| crystal | space group | case | theory | remark | highest optical phonon frequency at Γ [cm^-1] | measured |
|---|---|---|---|---|---|---|
| MoTi3N4 | Pmmm | - | GFN1-xTB (tight binding) | without LO-TO splitting | 402 | - |
| NbCu3 | Pm-3m | - | WC | without LO-TO splitting | 205 | - |
| HfTi4MoN6 | P4/mmm | - | PET-OMAD-S (machine-learned potential) | without LO-TO splitting | 623 | - |
| Ta3TiC2Sn2 | P3m1 | - | DFT-PBEsol | without LO-TO splitting | 680 | - |
| NiCo2SiGe | P-6m2 | - | DFT-PBEsol | without LO-TO splitting | 469 | - |
| Au2CdSiTe4 | I-42m | - | DFT (r2SCAN) | without LO-TO splitting | 330 | - |
| RbBaBi | P6_3/mmc | - | AM05 | without LO-TO splitting | 99 | - |
| Be2SSe | I-42d | - | PET-OMAD-S+D3(BJ) (machine-learned potential) | without LO-TO splitting | 644 | - |
| HfTi2S5Se | P3m1 | on the lattice of HfZr2S5Se | r²SCAN+D3(BJ) | without LO-TO splitting | 324 | - |
| MgNi3S4 | P-43m | - | PET-OMat-S (machine-learned potential) | without LO-TO splitting | 443 | - |
| CsKPF6 | P3m1 | - | DFT-PBEsol | without LO-TO splitting | 522 | - |
| Mg2C3 | Pnnm | -3.6% biaxial strain in the (001) plane | DFT-PBEsol | without LO-TO splitting | 1784 | - |
| Fe3Ge | Fm-3m | - | HISS | doubtful: the run may have ended in a false, metastable or unconverged electronic or spin state; without LO-TO splitting | 250 | - |
| Y2CoPtB | P4/mmm | +1.5% biaxial strain in the (110) plane | MACE-MPA-0 (machine-learned potential) | without LO-TO splitting | 640 | - |
| Au2CdZn | P4/mmm | - | MACE-MPA-0 (machine-learned potential) | without LO-TO splitting | 145 | - |
| B2NP | Pmc2_1 | - | DFT-PBEsol | without LO-TO splitting | 957 | - |
| LiCu3 | Pm-3m | - | DFT (r2SCAN) | without LO-TO splitting | 430 | - |
| HfZrGe2O8 | Cm | - | DFT (r2SCAN) | without LO-TO splitting | 797 | - |
| Sn2Pb3Se2Te3 | R3m | uniaxial strain ∥ [1-100]: -2.4%, transverse dimensions constant | DFT-PBEsol | without LO-TO splitting | 147 | - |
| KAgCu2Br4 | I222 | - | DFT-PBEsol | without LO-TO splitting | 300 | - |
| Cd3Hg2Te5 | R3m | - | Stillinger-Weber (force field) | without LO-TO splitting | 201 | - |
| MgYZn2Ga | I-4m2 | - | hybrid DFT (HSE06) | without LO-TO splitting | 268 | - |
| MgTe | F-43m | +1.6% uniaxial strain along [001] | DFT (r2SCAN) | without LO-TO splitting | 240 | unstrained MgTe (phase not stated): zone-centre TO phonon 235 cm⁻¹ (300 K, Raman spectroscopy) |
| In5GaAsPSb4 | Cm | -0.5% uniaxial strain parallel to [100] | PET-MAD-S 1.6 (machine-learned potential) | without LO-TO splitting | 291 | - |
| Mg2HgO3 | P-6m2 | - | DFT-PBEsol | without LO-TO splitting | 565 | - |
| NiAs-type SnCu | P6_3/mmc | - | PET-OMAD-S (machine-learned potential) | without LO-TO splitting | 233 | - |
| InZnF3 | Pm-3m | - | DFT (LDA) | without LO-TO splitting | 398 | - |
| CaHe2TiF6 | Fm-3m | - | DFT-PBEsol | without LO-TO splitting | 637 | - |
| Ca2AlNbO6 | I4/m | on the lattice of Sr2AlNbO6 | DFT (r2SCAN) | without LO-TO splitting | 803 | - |
| CdZn3STe3 | R3m | - | r²SCAN+D3(BJ)-ATM | without LO-TO splitting | 262 | - |
| Ca3PI3 | Pm | in the unit cell of Cd3PI3 | DFT-PBEsol | without LO-TO splitting | 328 | - |
| SiC | P3m1 | uniaxial strain ∥ [11-20]: +3%, transverse dimensions constant | Vashishta (force field) | without LO-TO splitting | 989 | unstrained SiC (3-layer polytype, F-43m): highest zone-centre phonon 795 cm⁻¹ (Raman) |